Computed values

When the (11-20) surface of Eu2PI (R-3m) (6.4 Å film) is calculated with SevenNet-l3i5 (machine-learned potential), the surface energy is 0.64 J/m².
When a thin film exposing the (100) face of LaIrSn₃ (thickness t ≈ 10 Å (ordered-cell indices), Al substitution at the outermost Sn sites) is calculated with HSE06 hybrid DFT, the calculated band gap is 0.00 eV.
When TlNbOBr₄ (C2) is calculated with HSEsol, the calculated band gap is 1.73 eV.
We ran DFT (PBEsol) on PtAuAg₂ (R-3m) (remark: without LO-TO splitting) and found that its highest zone-center phonon is 181 cm⁻¹.
We ran HSE06 hybrid DFT on the neutral zinc vacancy in Pd₈Zn₂As (Immm) (supercell size: 33 atoms) and found that its density of states within about 0.4 eV of the Fermi level is 0.305 states/eV per atom.
When TaV2 (Fd-3m) is measured, the volume is 15.29 Å³/atom (diffraction). When C15 TaV₂ (Fd-3m) is calculated with PET-OMAD-S (machine-learned potential), the volume is 14.6 Å³ per atom.
We ran HSE06 hybrid DFT on iodine substituting for tellurium (next to 1 Hg, 1 Mg and 2 Zn) in ordered Mg₀.₅Hg₀.₂₅Zn₀.₂₅Te (Pm) (1 out of 16) and found that its calculated widest gap near the Fermi level is 1.409 eV and its calculated gap between filled and empty levels is 0.000 eV.
When the (010) surface of Pb2SnSSe2 (Imm2) (12.0 Å film) is calculated with vdW-DF (remark: doubtful: it includes the strain energy of another functional's geometry), the surface energy is 0.30 J/m².
We ran RS-DDH on SrWO4 (C2/c) and found that its calculated widest gap near the Fermi level is 6.865 eV and its calculated gap between filled and empty levels is 6.865 eV.
When indium substituting for tin (site 2 of 3) in Pb₃Sn₃SSe₅ (P3m1) (1 out of 12) is calculated with HSE06 hybrid DFT (remark: doubtful: it includes the strain energy of another functional's geometry), the substitution energy is 0.21 eV.
We ran r2SCAN meta-GGA on the neutral arsenic vacancy (site 1 of 2) in ordered NbAs₀.₃₇₅P₀.₆₂₅ (Cmm2) (supercell size: 32 atoms) and found that its mean outward shift of the defect site's first shell of neighbours is -0.022 Å and its largest shift of a host atom is 0.067 Å.
When the (001) face of LaFeF₆ (Fm-3m) (4.3-Å-thick slab) is calculated with PBEsol+U+SOC, the electron affinity is 4.42 eV.